Crystal & Space group & System & experimental value & Theory & Remark & Result \\
\hline
monoclinic Al$_{2}$AsPSe$_{8}$ & C2, monoclinic & - & - & HSE06+D3(BJ) & - & formation energy -0.40 eV per atom \\
tetragonal VP & I4$_{1}$md, tetragonal & - & - & hybrid DFT (HSE06) & without LO-TO splitting & highest zone-center phonon 427 cm⁻¹ \\
orthorhombic Rh$_{2}$Ni & Immm, orthorhombic & - & - & DFT (r2SCAN) & - & bulk modulus 264 GPa \\
tetragonal LiGaS$_{2}$ & I$\bar{4}$2d, tetragonal & - & LiGaS2 (orthorhombic Pna21): band gap 4.15 eV (single crystal, optical absorption) & hybrid DFT (HSE06) & - & calculated band gap 4.22 eV \\
LiC2HO2 & P-1 & +3% uniaxial strain along [100], other dimensions held & - & DFT (PBEsol) & - & lowest optical phonon at the zone centre (negative if imaginary) 102.6 cm⁻¹; mean electronic relative permittivity 2.730; long-wavelength refractive index (mean over directions) 1.652 \\
monoclinic AlBiO$_{3}$ & C2/m, monoclinic & - & - & SevenNet-0 (machine-learned potential) & without LO-TO splitting & highest zone-center phonon 605 cm⁻¹ \\
wurtzite BeS & - & - & - & DFT (PBEsol) & - & lowest optical phonon at the zone centre (negative if imaginary) 156.8 cm⁻¹ \\
tetragonal Mg$_{2}$KGaS$_{4}$ & I$\bar{4}$2m, tetragonal & - & - & DFT (PBEsol) & - & static dielectric constant 8.4 \\
monoclinic BeZn$_{3}$Te$_{3}$S & Cm, monoclinic & - & - & BLYP & doubtful: it includes the strain energy of another functional's geometry & energy of mixing from BeZn3Te4 and BeZn3S4 in the I-42m structure 35.59 meV/atom \\
tetragonal ordered W$_{0.5}$Mo$_{0.5}$Pt$_{2}$ & P4/mmm, tetragonal & - & - & hybrid DFT (HSE06) & without LO-TO splitting & highest zone-center phonon 242 cm⁻¹ \\
orthorhombic AlCoRhNi & Pmmm, orthorhombic & - & - & DFT (PBEsol) & - & bulk modulus 201 GPa \\
W3VSi2C6 & P3m1 & at 10 GPa & - & DFT (PBEsol) & - & volume 11.2 Å³ per atom \\
rhombohedral La$_{3}$Au$_{3}$SbAs$_{2}$H$_{3}$ & R3, rhombohedral & - & - & revTPSS & - & calculated band gap 0.39 eV \\
rhombohedral Sc$_{2}$OSeF$_{2}$ & R$\bar{3}$m, rhombohedral & - & - & DFT (PBEsol) & without LO-TO splitting & highest zone-center phonon 601 cm⁻¹ \\
orthorhombic TiPdSi & Pnma, orthorhombic & - & - & hybrid DFT (HSE06) & - & volume 14.5 Å³ per atom \\
cubic Na$_{3}$AuO & Pm$\bar{3}$m, cubic & - & - & DFT (r2SCAN) & - & hole mass (harmonic mean over directions) 0.759 m_e \\